Simulation summary

Within GGA-PBE, hexagonal ordered W0.5Mo0.5N in P-6m2 is found to have a volumetric mass density of 12.55 g/cm3, a mean nearest-neighbor separation of 2.164 Å, a unit cell dimension a of 2.859 Å and a c-axis length of 23.01 Å.
tetragonal Nb2BaO6 in P4/mmm was studied in GGA-PBEsol, where its volumetric mass density equals 5.521 g/cm3, its mean nearest-neighbor separation equals 2.061 Å, its unit cell dimension a equals 3.956 Å, its c-axis length equals 8.055 Å and its mean bond length between the Ba site and its 12 nearest neighbours equals 2.782 Å. Experiment gives Nb2BaO6 (orthorhombic) a density of 5.44 g/cm³ (298 K).
cubic AlMn2Nb in Fm-3m was studied in GGA-PBE, where its volumetric mass density equals 7.088 g/cm3, its mean nearest-neighbor separation equals 2.595 Å, its unit cell dimension a equals 5.994 Å and its mean bond length between the Mn site and its 8 nearest neighbours equals 2.595 Å.
Within r²SCAN, YCd2InO5 in P63/mmc is found to have a volumetric mass density of 6.149 g/cm3, a mean nearest-neighbor separation of 2.173 Å, a unit cell dimension a of 3.625 Å, a c-axis length of 24.14 Å and a mean bond length between the Y site and its 6 nearest neighbours of 2.325 Å.
orthorhombic TaSrNO2 in Pmc2_1 was studied in GGA-PBEsol, where its volumetric mass density equals 7.989 g/cm3, its mean nearest-neighbor separation equals 2.081 Å, its unit cell dimension a equals 3.966 Å, its cell parameter along the b axis equals 5.742 Å, its c-axis length equals 5.742 Å and its shortest interatomic distance involving Ta equals 1.903 Å.
Within GGA-PBEsol, cubic PbCdCs2Br6 in Fm-3m ((001) in-plane biaxial strain of +2%) is found to have a volumetric mass density of 4.713 g/cm3, a mean nearest-neighbor separation of 3.025 Å, a shortest Br nearest-neighbour distance of 2.691 Å, a distance from Br to its farthest first-shell neighbor of 2.983 Å and a strain component in the direction normal to (001) of -1.018 %.
orthorhombic GeS in Cmcm was studied in rev-vdW-DF2, where its volumetric mass density equals 4.311 g/cm3, its mean nearest-neighbor separation equals 2.387 Å, its unit cell dimension a equals 3.866 Å, its cell parameter along the b axis equals 10.80 Å, its c-axis length equals 3.865 Å and its mean bond length between the Ge site and its 5 nearest neighbours equals 2.666 Å. As measured, GeS (amorphous) has a density of 3.31 g/cm³.
hexagonal AuI in P6_3mc was studied in GGA-PBE, where its volumetric mass density equals 7.734 g/cm3, its mean nearest-neighbor separation equals 2.811 Å, its unit cell dimension a equals 4.630 Å, its c-axis length equals 7.493 Å and its mean bond length between the Au site and its 4 nearest neighbours equals 2.827 Å. In experiments on AuI (tetragonal, P42/ncm), the density is 8.25 g/cm³.
CuAu-ordered Ga0.5Al0.5As was studied in GGA-PBEsol, where its volumetric mass density equals 4.486 g/cm3, its mean nearest-neighbor separation equals 2.456 Å, its unit cell dimension a equals 4.014 Å, its c-axis length equals 5.664 Å and its shortest interatomic distance involving Ga equals 2.457 Å.
orthorhombic Ga2InP2Sb in Imm2 was studied in GGA-PBEsol, where its volumetric mass density equals 4.995 g/cm3, its mean nearest-neighbor separation equals 2.437 Å, its unit cell dimension a equals 4.063 Å, its cell parameter along the b axis equals 12.36 Å, its c-axis length equals 5.797 Å and its mean bond length between the P site and its 4 nearest neighbours equals 2.433 Å.
TiC in P63mc was studied in r²SCAN, where its volumetric mass density equals 4.179 g/cm3, its mean nearest-neighbor separation equals 2.044 Å, its unit cell dimension a equals 3.557 Å, its c-axis length equals 8.687 Å and its mean bond length between the Ti site and its 4 nearest neighbours equals 2.074 Å. In experiments on TiC (fcc, Fm-3m), the density is 4.93 g/cm³.
orthorhombic In2Sc2YN5 in Amm2 was studied in r²SCAN, where its volumetric mass density equals 6.273 g/cm3, its mean nearest-neighbor separation equals 2.283 Å, its unit cell dimension a equals 4.659 Å, its cell parameter along the b axis equals 4.661 Å and its c-axis length equals 23.33 Å.
Within GGA-PBE, trigonal AlFeNSb in P3m1 is found to have a volumetric mass density of 5.664 g/cm3, a mean nearest-neighbor separation of 2.059 Å, a unit cell dimension a of 3.074 Å, a c-axis length of 7.832 Å and a mean bond length between the Sb site and its 4 nearest neighbours of 2.953 Å.
orthorhombic CdFeSi2 in Pmn2_1 (6 GPa) was studied in GGA-PBEsol, where its volumetric mass density equals 6.142 g/cm3, its mean nearest-neighbor separation equals 2.287 Å and its mean bond length between the Cd site and its 6 nearest neighbours equals 2.714 Å.
Within GGA-PBEsol, tetragonal AlVLa2O6 in P4/mmm is found to have a volumetric mass density of 6.727 g/cm3, a mean nearest-neighbor separation of 2.050 Å, a unit cell dimension a of 3.811 Å, a c-axis length of 7.676 Å and a mean bond length between the V site and its 6 nearest neighbours of 1.928 Å.
Within r²SCAN, monoclinic MoW2Ta in C2/m (67% unlike-species pairs, C2/m ordering) is found to have a volumetric mass density of 16.38 g/cm3, a mean nearest-neighbor separation of 2.764 Å, a unit cell dimension a of 6.398 Å, a cell parameter along the b axis of 9.017 Å, a c-axis length of 5.545 Å and a conventional unit cell angle β of 125.2 degrees.
Within GGA-PBEsol, MgBr2 in P42/mnm is found to have a volumetric mass density of 3.880 g/cm3, a mean nearest-neighbor separation of 2.635 Å, a unit cell dimension a of 6.341 Å, a c-axis length of 3.920 Å and a mean bond length between the Br site and its 3 nearest neighbours of 2.664 Å. When MgBr2 (trigonal, P-3m1) is measured, the density is 3.72 g/cm³.
Within DFT-LDA, rhombohedral ordered PtGe0.25Si0.75 in R3m is found to have a volumetric mass density of 13.17 g/cm3, a mean nearest-neighbor separation of 2.482 Å, a unit cell dimension a of 6.916 Å, a c-axis length of 8.556 Å and a mean bond length between the Pt site and its 13 nearest neighbours of 2.921 Å.
Within GGA-PBEsol, monoclinic ordered Hf0.5Zr0.5S2 in P2_1/m is found to have a volumetric mass density of 5.642 g/cm3, a mean nearest-neighbor separation of 2.548 Å, a unit cell dimension a of 6.511 Å, a cell parameter along the b axis of 3.762 Å, a c-axis length of 10.06 Å and a conventional unit cell angle β of 108.1 degrees.
monoclinic ScY2BN4 in P2/m was studied in GGA-PBEsol, where its volumetric mass density equals 5.044 g/cm3, its mean nearest-neighbor separation equals 2.089 Å, its unit cell dimension a equals 5.845 Å, its cell parameter along the b axis equals 3.032 Å, its c-axis length equals 6.017 Å and its conventional unit cell angle β equals 116.6 degrees.
Within r²SCAN, rhombohedral H3Cu2O3Cl in R-3m ((10-10) in-plane biaxial strain of +1.6%) (remark: doubtful: the cell's symmetry or starting geometry may have kept it from a lower structure) is found to have a volumetric mass density of 3.708 g/cm3, a shortest Cu nearest-neighbour distance of 1.956 Å, a distance from Cu to its farthest first-shell neighbor of 2.149 Å and a strain component in the direction normal to (10-10) of -1.943 %. Experimentally, unstrained H3Cu2O3Cl (paratacamite, R-3m) has a density of 3.75 g/cm³ (calculated from X-ray cell).
trigonal Sb3B5N8 in P3m1 was studied in r²SCAN+D3(BJ), where its volumetric mass density equals 4.714 g/cm3, its mean nearest-neighbor separation equals 1.773 Å, its unit cell dimension a equals 2.744 Å, its c-axis length equals 28.70 Å and its average Sb-site bond length (first coordination sphere) equals 2.142 Å.
Within GGA-PBEsol, tetragonal ordered CdSe0.2Te0.8 in I-4 is found to have a volumetric mass density of 5.807 g/cm3, a mean nearest-neighbor separation of 2.729 Å, a unit cell dimension a of 10.13 Å, a c-axis length of 6.412 Å and a mean bond length between the Cd site and its 4 nearest neighbours of 2.777 Å.
tetragonal NbBiCa2O6 in P4/mmm was studied in GGA-PBEsol, where its volumetric mass density equals 5.407 g/cm3, its mean nearest-neighbor separation equals 2.202 Å, its unit cell dimension a equals 4.198 Å, its c-axis length equals 8.331 Å and its mean bond length between the Ca site and its 12 nearest neighbours equals 2.962 Å.
monoclinic Ta2SbVO10 in Pm was studied in DFT-LDA, where its volumetric mass density equals 7.170 g/cm3, its mean nearest-neighbor separation equals 1.885 Å, its unit cell dimension a equals 6.099 Å, its cell parameter along the b axis equals 3.707 Å, its c-axis length equals 7.133 Å and its conventional unit cell angle β equals 94.15 degrees.
Within GGA-PBE, trigonal Mo3Hf3C4Si2 in P-3m1 is found to have a volumetric mass density of 9.761 g/cm3, a mean nearest-neighbor separation of 2.273 Å, a unit cell dimension a of 3.197 Å, a c-axis length of 17.83 Å and an average Hf-site bond length (first coordination sphere) of 2.261 Å.
Within r²SCAN, VO2(R) is found to have a volumetric mass density of 4.721 g/cm3, a mean nearest-neighbor separation of 1.910 Å, a unit cell dimension a of 4.541 Å, a c-axis length of 2.830 Å and a mean bond length between the V site and its 6 nearest neighbours of 1.916 Å. In experiments on it, the density is 4.67 g/cm³ (rutile) and a = 4.55, c = 2.86 Å (rutile R, high-temperature phase).
Within r²SCAN, cubic TlNa3F6 in Fm-3m is found to have a volumetric mass density of 4.084 g/cm3, a mean nearest-neighbor separation of 2.320 Å, a unit cell dimension a of 8.573 Å and a mean bond length between the Tl site and its 6 nearest neighbours of 2.142 Å.
Within GGA-PBEsol, cubic SnPdCdLi in F-43m is found to have a volumetric mass density of 8.336 g/cm3, a mean nearest-neighbor separation of 2.814 Å, a unit cell dimension a of 6.499 Å and a mean bond length between the Pd site and its 8 nearest neighbours of 2.814 Å.
Within GGA-PBEsol, hexagonal AlSrGe in P-6m2 is found to have a volumetric mass density of 4.196 g/cm3, a mean nearest-neighbor separation of 2.783 Å, a unit cell dimension a of 4.287 Å, a c-axis length of 4.656 Å and a mean bond length between the Sr site and its 12 nearest neighbours of 3.398 Å. In the lab, AlSrGe (P-6m2) shows a = 4.304, c = 4.741 Å (experimental lattice constant quoted from Evans et al.).
Within GGA-PBEsol, rhombohedral RuNb in R-3m is found to have a volumetric mass density of 10.43 g/cm3, a mean nearest-neighbor separation of 2.751 Å, a unit cell dimension a of 2.840 Å, a c-axis length of 13.26 Å and a mean bond length between the Nb site and its 12 nearest neighbours of 2.796 Å.
cubic Ni2Si in Fm-3m was studied in GGA-PBE, where its volumetric mass density equals 6.422 g/cm3, its mean nearest-neighbor separation equals 2.303 Å, its unit cell dimension a equals 5.319 Å and its mean bond length between the Ni site and its 4 nearest neighbours equals 2.303 Å. In experiments on Ni2Si (Pnma), the density is 7.4 g/cm³ (300 K).